First-principles data

We ran r2SCAN on TiCu2Ga5 in I4/mmm (-1% biaxial strain in the (001) plane) and found that its lattice constant a is 3.796 Å, its lattice constant c is 15.78 Å, its density is 7.646 g/cm³, its mean distance to the nearest neighbour is 2.609 Å, its shortest distance from Cu to its first shell of neighbours is 2.584 Å and its longest distance from Cu to its first shell of neighbours is 2.687 Å.
We ran r2SCAN on PbSe in Pm-3m (at 4 GPa) and found that its lattice constant a is 3.684 Å, its density is 9.501 g/cm³, its mean distance to the nearest neighbour is 3.191 Å, its shortest distance from Pb to its first shell of neighbours is 3.191 Å, its longest distance from Pb to its first shell of neighbours is 3.191 Å and its change in volume is -6.265 %. Experiment gives PbSe (NaCl type, Fm-3m) at ambient pressure a density of 8.274 g/cm³ (300 K).
When K3BAs2 in C2/c is calculated with HSE06, the lattice constant a is 9.721 Å, the lattice constant b is 9.128 Å, the lattice constant c is 9.137 Å, the density is 2.437 g/cm³, the mean distance to the nearest neighbour is 2.524 Å and the β of the conventional cell is 110.9 °. Experimentally, it has a density of 2.464 g/cm³ (monoclinic, calculated from X-ray cell).
We ran r2SCAN on In2GaSb3 in C2/m (Immm order) (remark: doubtful: the k-mesh, or the interpolation on it, may be too coarse) and found that its lattice constant a is 7.234 Å, its lattice constant b is 12.69 Å and its lattice constant c is 4.219 Å.
We ran PBEsol on MnFe14Al in Cmmm and found that its lattice constant a is 5.599 Å, its lattice constant b is 7.909 Å, its lattice constant c is 7.906 Å, its density is 8.193 g/cm³, its mean distance to the nearest neighbour is 2.405 Å and its shortest distance from Al to its first shell of neighbours is 2.423 Å.
When LaRhPdSbAs in P4/nmm is calculated with r2SCAN, the lattice constant a is 4.522 Å, the lattice constant c is 10.12 Å, the density is 8.740 g/cm³, the mean distance to the nearest neighbour is 2.703 Å, the shortest distance from As to its first shell of neighbours is 2.469 Å and the longest distance from As to its first shell of neighbours is 2.469 Å.
We ran HSE06+D3 on InS in P6_3/mmc (at 4 GPa) and found that its lattice constant a is 3.784 Å, its lattice constant c is 15.58 Å, its density is 5.048 g/cm³, its mean distance to the nearest neighbour is 2.481 Å, its shortest distance from S to its first shell of neighbours is 2.481 Å and its longest distance from S to its first shell of neighbours is 2.481 Å. Experiment gives InS (Pnnm) at ambient pressure a density of 5.18 g/cm³.
We ran rVV10 on C6F8O4 in P-1 (at 1.5 GPa) and found that its lattice constant a is 4.322 Å, its lattice constant c is 9.461 Å, its density is 2.452 g/cm³, its mean distance to the nearest neighbour is 1.318 Å, its shortest distance from C to its first shell of neighbours is 1.204 Å and its longest distance from C to its first shell of neighbours is 1.482 Å.
We ran r2SCAN on Sc9Al3O2 in P-3m1 (-2.4% uniaxial strain along [11-20]) and found that its lattice constant a is 6.225 Å, its lattice constant c is 7.678 Å, its density is 3.389 g/cm³, its mean distance to the nearest neighbour is 2.373 Å, its shortest distance from O to its first shell of neighbours is 2.163 Å and its longest distance from O to its first shell of neighbours is 2.227 Å.
When Cs2NpBr6 in Fm-3m is calculated with PBEsol (remark: not the ground state), the lattice constant a is 10.98 Å, the density is 4.927 g/cm³ and the mean distance to the nearest neighbour is 2.992 Å. Measurements on it find a = 11.082 Å (diffraction).
When CuPtF6 in P-1 is calculated with PBEsol, the lattice constant a is 4.959 Å, the lattice constant b is 4.964 Å, the lattice constant c is 9.573 Å, the density is 6.287 g/cm³ and the mean distance to the nearest neighbour is 1.939 Å. Measurements on CuPtF6 (P-1) find a = 4.952, b = 4.985, c = 9.624 Å (single crystal, X-ray diffraction, on the paper's own axes).
When Tl3AsS3 in R3m (+0.8% biaxial strain in the (0001) plane) is calculated with PBEsol, the lattice constant a is 9.522 Å, the lattice constant c is 6.912 Å, the density is 7.199 g/cm³, the mean distance to the nearest neighbour is 2.587 Å, the shortest distance from As to its first shell of neighbours is 2.270 Å and the longest distance from As to its first shell of neighbours is 2.270 Å. Experimentally, unstrained Tl3AsS3 (R3m) has a = 9.571, c = 6.989 Å (single crystal, single-crystal diffraction). Experimentally, unstrained Tl3AsS3 (ellisite, R3m) has a density of 7.1 g/cm³ (synthetic).